Computed values

When rhombohedral InCrO₃ in R3̄ is calculated with HSE06, the calculated direct band gap is 3.89 eV.

We ran r2SCAN+rVV10 on cinnabar (HgS) in P3221 and found that its calculated direct band gap is 1.68 eV. Measurements on it find a band gap of 2.0 eV (red form).

When orthorhombic Al₂W₃O₁₂ is calculated with HSE06, the calculated direct band gap is 6.18 eV and the calculated Eg (with SOC) is 6.09 eV.

When rhombohedral BeGaPTe in R3m is calculated with HSE06, the calculated direct band gap is 2.11 eV and the calculated Eg (with SOC) is 1.79 eV.

When LaNd2TaO7 in Cmcm is calculated with HSE06 (remark: 4f levels left out), the calculated direct band gap is 5.17 eV.

We ran HSE06 on tetragonal Ru₃Al₂Si₃ in P4̄n2 and found that its calculated direct band gap is 0.86 eV and its calculated Eg (with SOC) is 0.85 eV.

When SrLaAlO4 in C2/m is calculated with HSE06, the calculated direct band gap is 5.01 eV and the calculated Eg (with SOC) is 4.73 eV.

We ran r2SCAN on monoclinic Zn₂Ga₄Se₅S₃ in P2₁ and found that its calculated direct band gap is 1.83 eV.

When trigonal Al(NH₃)PO₄ in P3 is calculated with HSE06, the calculated direct band gap is 7.10 eV.

We ran HSE06 on tetragonal TlInTeO₆ in P4̄2₁m and found that its calculated direct band gap is 1.18 eV and its calculated Eg (with SOC) is 1.14 eV.

We ran HSE06 on chalcopyrite Ga₀.₅Al₀.₅As and found that its calculated direct band gap is 2.07 eV and its calculated Eg (with SOC) is 1.95 eV.

We ran HSE06 on rhombohedral Cd(OH)F in R3m and found that its calculated direct band gap is 4.00 eV.

When triclinic YAlBr₆ in P1̄ is calculated with HSE06, the calculated direct band gap is 3.96 eV.

When orthorhombic PbTcO₃ in Imma is calculated with HSE06, the calculated direct band gap is 2.59 eV.

When LiY2SbO6 in P21/c is calculated with HSE06, the calculated direct band gap is 6.22 eV.

When triclinic Ca₂Hf₃O₈ in P1̄ is calculated with HSE06, the calculated direct band gap is 5.64 eV, the density is 7.14 g/cm3 and the E_hull (compound itself excluded from the hull) is 49 meV atom⁻¹.

We ran HSE06 on rhombohedral PbZn₂GeO₆ in R3 and found that its calculated direct band gap is 2.46 eV and its calculated Eg (with SOC) is 2.40 eV.

We ran HSE06 on monoclinic RbIn₂Te₄ in C2/m and found that its calculated direct band gap is 1.49 eV.

When lutetium aluminum garnet (Lu₃Al₅O₁₂) is calculated with HSE06, the calculated direct band gap is 6.66 eV and the calculated Eg (with SOC) is 6.62 eV. Measurements on it find an optical gap of 7.5 eV (garnet, Ce3+-activated phosphor host) and a band gap of 7.0 eV (garnet).

When cubic RaHfO₃ in Pm3̄m is calculated with HSE06, the calculated direct band gap is 5.25 eV and the calculated Eg (with SOC) is 5.01 eV.

We ran HSE06 on MgZn3O4 in P-4m2 and found that its calculated direct band gap is 2.87 eV, its density is 4.96 g/cm3 and its E_hull (compound itself excluded from the hull) is 36 meV atom⁻¹. Experiment gives Mg0.25Zn0.75O (alloy, wurtzite, P63mc) a band gap of 3.8 eV (film, 300 K, optical absorption).

We ran HSE06 on rhombohedral YInTe₂ in R3̄m and found that its calculated direct band gap is 1.24 eV and its calculated Eg (with SOC) is 0.16 eV.

We ran HSE06 on Ba2SF2 in P-3m1 and found that its calculated direct band gap is 4.61 eV.

When tetragonal KHf₂N₃ in I4/mmm is calculated with HSE06, the calculated direct band gap is 2.51 eV and the calculated Eg (with SOC) is 2.41 eV.